Simulation summary

## Se5S (space group P1), +1% uniaxial strain along [001]
r2SCAN+D3(BJ) results
V/N: 27 Å³ per atom

## WS2, isolated sheet
optB88-vdW results
IP: 6.0 eV

## TaVO5 (space group P2/m)
PET-MAD-S 1.6 (machine-learned potential) results
V/N: 12 Å³ per atom
lab value: TaVO5 (Pnma): volume = 16.19 Å³/atom (diffraction)

## In5AlAs6 (space group Cm), ε_[100] = -3%, uniaxial
PBE results
V/N: 28 Å³ per atom

## CrVO4-type PVO4 (space group Cmcm), ferromagnetic (001) planes stacked antiferromagnetically
PBE results
V/N: 11 Å³ per atom
lab value: PVO4 (Cmcm): volume = 10.65 Å³/atom (diffraction)

## ordered Sn0.5Ge0.25Si0.25 (space group Pmm2)
PET-MAD-S 1.6 (machine-learned potential) results
remark: without LO-TO splitting
highest Γ-point phonon frequency: 338 1/cm

## ZrTiGe2 (space group Pmn21), on the lattice of ZrTiSi2
PW91 results
electronic density of states near the Fermi level (within about 0.2 eV): 0.270 states/eV per atom

## Ga5AlP6 (space group P3m1), +1% (0001) biaxial strain, out-of-plane dimension fixed
PBE results
remark: doubtful
⟨ε∞⟩: 10.11

## GaFeO3 (space group R32), +1.2% biaxial strain parallel to (11-20)
PBE results
remark: not the ground state
net spin moment: 1.0 μB per atom
lab value: unstrained GaFeO3 (orthorhombic Pc2_1n, Pna21): saturation moment per atom = 0.09 μB (ceramic, 5 K, vibrating sample magnetometry)

## quartz (SiO2) (space group P3221), -0.5% biaxial strain parallel to (0001)
PBE results
calculated Eg^dir: 5.987 eV
lab value: unstrained SiO2 (P42/mnm): optical gap = 8.75 eV (single crystal, 290 K, optical absorption threshold)

## MnSe2O6 (space group P21/c)
LAK results
remark: doubtful
CBM effective mass: 1.19 m_0

## cubic perovskite BaNbO3 (space group Pm-3m), under uniaxial strain of +1.5% in the [110] direction, other dimensions fixed
PBE results
calculated Eg: 0.0 eV

## WSeTe (space group P-6m2)
PBE+D3(BJ) results
crystal density: 9.896 g/cm^3
average distance from each atom to its closest neighbor: 2.629 Å
cell parameter a: 3.379 Å
c: 13.25 Å
average W-site bond length (6 nearest neighbors): 2.629 Å

## TiGeSi (space group C2/c), +1.5% uniaxial strain along [100]
r2SCAN results
electronic density of states near the Fermi level (within about 0.2 eV): 0.335 states/eV per atom

## NiAgAl3 (space group P3m1), +1.2% biaxial strain parallel to (0001)
EAM (force field) results
remark: doubtful: it relaxed to a cell whose proportions differ from the given one's by over 8%
elastic strain energy: 0.687 meV per atom
⟨σ∥⟩ (tension positive): 0.497 GPa

## Mo3ReS5Se3 (space group Pm)
PBE+D3(BJ) results
V/N: 18 Å³ per atom